First-principles data

| compound | symmetry | case | theory | remark | result | observed |
|---|---|---|---|---|---|---|
| MgZnO2 | R3m | +3% biaxial strain in the (0001) plane, other dimensions held | GGA-PBE | - | lowest optical phonon at the zone centre (negative if imaginary) 127.0 cm⁻¹; mean electronic relative permittivity 3.967 | - |
| ordered Hf0.2Zr0.8O2 | I4/m | - | r2SCAN meta-GGA | - | lowest optical phonon at the zone centre (negative if imaginary) 113.9 cm⁻¹ | - |
| Ca3Ag2 | P4/mbm | - | SevenNet-l3i5 (machine-learned potential) | - | bulk modulus 33 GPa | - |
| InGa2N3 | I-4m2 | (001) biaxial strain, ε = -1% | GFN1-xTB (tight binding) | - | energy relative to the unstrained cell 1.092 meV/atom; mean in-plane stress, positive in tension -1.275 GPa | - |
| Pb2ZrSnO6 | Amm2 | (100) biaxial strain, ε = -3% | GGA-PBEsol | doubtful | mean electron effective mass 0.33 m_e | - |
| ordered Cd0.5Zn0.5O | P3m1 | (0001) biaxial strain, ε = -0.75% | DFT-LDA | - | volume 13.4 Å³/atom | - |
| ordered NbAs0.25P0.75 | C2 | - | DFT-LDA | - | calculated band gap 0.00 eV | - |
| Y3InN4 | Cmmm | - | AM05 | - | calculated band gap 0.79 eV | - |
| CoTi | P-3m1 | - | GGA-PBE | - | density of states within about 0.2 eV of the Fermi level 1.340 states/eV per atom; spin polarisation near the Fermi level -42.42 %; largest spin moment on one atom 1.835 μB | - |
| cubic Na3SbS4 | - | +1% [111] uniaxial strain | WC | - | calculated band gap 1.80 eV | - |
| Al3AsSb2 | P3m1 | (10-10) biaxial strain, ε = -1% | PET-OMAD-S (machine-learned potential) | - | volume 26.6 Å³/atom | - |
| V2Al5 | P4/mbm | (001) biaxial strain, ε = -0.5% | GGA-PBEsol | - | lattice constant a 8.907 Å; lattice constant c 2.698 Å; density 3.674 g/cm³; mean distance to the nearest neighbour 2.652 Å; shortest distance from Al to its first shell of neighbours 2.633 Å; longest distance from Al to its first shell of neighbours 2.914 Å | - |
| matlockite-type NdOCl | - | - | GGA-PBEsol | - | volume 17.5 Å³/atom | volume 18.25 Å³/atom (diffraction) |
| Si4C3Ge | Amm2 | - | PET-OMAD-S (machine-learned potential) | - | formation energy 0.15 eV/atom | - |
| TiSi2 | Immm | - | GGA-PBE | doubtful: it includes the strain energy of another functional's geometry | energy relative to the Fddd structure 166.9 meV/atom | - |
| AgTa3O8 | Pmmn | - | GGA-PBEsol | - | volume 13.9 Å³/atom | - |